ordered Sc0.5In0.5N (#123), under biaxial strain of -3% in the (001) plane, other dimensions fixed; hybrid DFT (HSE06); calculated smallest direct gap: 2.190 eV
ordered Cd0.5Mg0.5S (#160); PBE0@PBE; calculated smallest direct gap: 3.616 eV
antifluorite Mg2Ge (Fm-3m); DFT-LDA (remark: doubtful: the gap is so narrow that the bands may be crossed or inverted); calculated smallest direct gap: 1.161 eV; vs expt.: smallest direct gap 1.64 eV (antifluorite, E0 transition at k = 0, tentative assignment, electroreflectance)
wurtzite ZnTe (P63mc), +2.4% uniaxial strain along [0001], other dimensions held; WC; calculated smallest direct gap: 1.084 eV; vs expt.: ZnTe (P63mc): band gap 2.3 eV (nanostructure, micro-photoluminescence of single nanowires at room temperature)
galena (lead sulfide) (#225); DFT-LDA (remark: doubtful: the gap is so narrow that the bands may be crossed or inverted); calculated smallest direct gap: 0.059 eV; vs expt.: smallest direct gap 0.41 eV (rocksalt, 300 K)
zinc-blende silicon carbide, [110] axis strained uniaxially by -1.6%; DFT (PBEsol); calculated smallest direct gap: 4.302 eV; vs expt.: unstrained SiC (3C, F-43m): smallest direct gap 6.0 eV (298 K)
AlSb (F-43m), -3% uniaxial strain along [110]; hybrid DFT (HSE06); calculated smallest direct gap: 2.227 eV; vs expt.: unstrained AlSb (zincblende, F-43m): smallest direct gap 2.32 eV (77 K, optical)
ordered Mg0.5Zn0.5Se (#166), +2.25% [11-20]/[0001] shear strain; HSE06@PBE; calculated smallest direct gap: 1.442 eV
altaite (lead telluride), ε_biax = +0.5% in the (001) plane; DFT (PBE); calculated smallest direct gap: 0.819 eV; vs expt.: unstrained PbTe (rocksalt, Fm-3m): smallest direct gap 0.32 eV (300 K, direct)
rutile SnO2 (P42/mnm), -1.5% biaxial strain in the (001) plane; HSE03; calculated smallest direct gap: 2.648 eV; vs expt.: unstrained SnO2 (P42/mnm): band gap 3.6 eV (bulk)
lithium oxide (Li2O) (#225), pressurized to 5 GPa; GW (G0W0 from PBE); calculated smallest direct gap: 8.385 eV
zinc-blende AlAs (F-43m), -2.4% uniaxial strain along [110]; GW (G0W0 from PBEsol); calculated smallest direct gap: 2.799 eV; vs expt.: unstrained AlAs (F-43m): smallest direct gap 3.02 eV (at room temperature)
Ca2PCl (#166); DFT-LDA; calculated smallest direct gap: 1.618 eV
marcasite-type RuAs2 (Pnnm), +2% biaxial strain in the (001) plane; DFT (PBEsol); calculated smallest direct gap: 0.773 eV
NaCl-type lithium hydride; GW (G0W0 from LDA); calculated smallest direct gap: 4.617 eV
cubic cadmium selenide (#216), under biaxial strain of +2.4% in the (001) plane, other dimensions fixed; HSE06@PBE; calculated smallest direct gap: 1.207 eV; vs expt.: unstrained CdSe (zincblende, F-43m): band gap 1.7 eV (300 K)
magnesium germanium nitride (MgGeN2) (#166), [0001] axis strained uniaxially by +0.8%; DFT (PBEsol); calculated smallest direct gap: 2.780 eV; vs expt.: MgGeN2 (Pna21): band gap 4.28 eV (film, optical transmittance)
ordered Cd0.5Zn0.5Se (#115); HSE06@PBE; calculated smallest direct gap: 1.637 eV; vs expt.: Cd0.5Zn0.5Se (alloy, F-43m): band gap 2.1 eV (experimental value quoted from Adachi's 2009 compilation)
wurtzite zinc sulfide, ε_biax = +2.25% in the (0001) plane; DFT (r2SCAN); calculated smallest direct gap: 2.639 eV; vs expt.: unstrained ZnS (2H, P63mc): band gap 3.91 eV (2 K, gap at Gamma)
delafossite copper aluminum oxide (#166); DFT-LDA; calculated smallest direct gap: 2.572 eV
GaBP2 (#115); GW (G0W0 from PBE); calculated smallest direct gap: 1.440 eV
rock-salt rubidium bromide (#225); r2SCAN+D4; calculated smallest direct gap: 4.917 eV; vs expt.: band gap 7.4 eV (rocksalt)
NaCl-type barium telluride; PBE+SOC; calculated smallest direct gap: 1.659 eV
calcium cyanamide (CaCN2) (#166), pressurized to 2 GPa; DFT (PBE); calculated smallest direct gap: 4.332 eV